tetragonal zircon BiVO4 (space group No. 141), -1.2% biaxial strain in the (001) plane
functional: PET-OMat-S (machine-learned potential)
V/N: 15 Å³ per atom
expt.: unstrained BiVO4 (I41/amd): volume = 14.63 Å³/atom (diffraction)

Ta3Si5C8 (space group No. 156)
functional: MACE-MPA-0 (machine-learned potential)
V/N: 12 Å³ per atom

Pt3PbSb2 (space group No. 63)
functional: MACE-MPA-0 (machine-learned potential)
V/N: 22 Å³ per atom

SbTe (space group No. 225)
functional: SCAN
V/N: 31 Å³ per atom

In2Al2PAs3 (space group Cmmm), at 2 GPa
functional: mBEEF
V/N: 20 Å³ per atom

RbK4CuSb2 (space group No. 166)
functional: HSE06
V/N: 37 Å³ per atom

CaAl2Bi2 (space group No. 166)
functional: N12
V/N: 30 Å³ per atom

Ti2MnFe (space group No. 123), P4/mmm order with 33% unlike pairs
functional: LDA
remark: doubtful
V/N: 12 Å³ per atom

TiFeRhGe (space group No. 216)
functional: mBEEF
V/N: 13 Å³ per atom

Mg3Sc4Al (space group No. 123)
functional: r2SCAN
V/N: 22 Å³ per atom

C7H10O5 (space group P21), at 1 GPa
functional: rVV10
V/N: 8 Å³ per atom
expt.: C7H10O5 (P21) at ambient pressure: volume = 8.64 Å³/atom (293 K, diffraction)

36H-SiC (space group P3m1), -2.25% biaxial strain in the (0001) plane
functional: r²SCAN+D3(BJ)
V/N: 10 Å³ per atom
expt.: unstrained SiC (P3m1): volume = 10.33 Å³/atom (diffraction)

PdCu4 (space group No. 84)
functional: PET-MAD-S 1.6 (machine-learned potential)
V/N: 12 Å³ per atom
expt.: volume = 12.44 Å³/atom (diffraction)

Na2LiCa6N3Se3 (space group No. 12), +3% biaxial strain in the (100) plane
functional: PET-MAD-S 1.6+D3(BJ) (machine-learned potential)
V/N: 20 Å³ per atom

Fe7Ni2 (space group No. 164)
functional: r2SCAN
V/N: 12 Å³ per atom

PtGe4 (space group P3121)
functional: SevenNet-0 (machine-learned potential)
V/N: 19 Å³ per atom

CaRuPtSi2 (space group No. 119)
functional: r2SCAN
V/N: 17 Å³ per atom

C4H6N6O3 (space group No. 15), +1.2% biaxial strain in the (001) plane
functional: HSE06+D3
V/N: 10 Å³ per atom
expt.: unstrained C4H6N6O3 (C2/c): volume = 9.76 Å³/atom (100 K, diffraction)

LuF3 (space group No. 59)
functional: r2SCAN
V/N: 11 Å³ per atom

NaMg2AlSeS3 (space group No. 8), -2% biaxial strain in the (010) plane
functional: r2SCAN
V/N: 23 Å³ per atom

Co4CuAl5 (space group No. 166), +1% biaxial strain in the (0001) plane
functional: PBEsol
V/N: 12 Å³ per atom

C7H9NO6S (space group No. 2), at 0.5 GPa
functional: rVV10
V/N: 9 Å³ per atom
expt.: C7H9NO6S (P-1) at ambient pressure: volume = 9.66 Å³/atom (293 K, diffraction)

HgZn3S4 (space group No. 38), Imm2 order
functional: PBEsol
V/N: 21 Å³ per atom

Pt8CuAg (space group No. 83)
functional: MACE-MPA-0 (machine-learned potential)
V/N: 15 Å³ per atom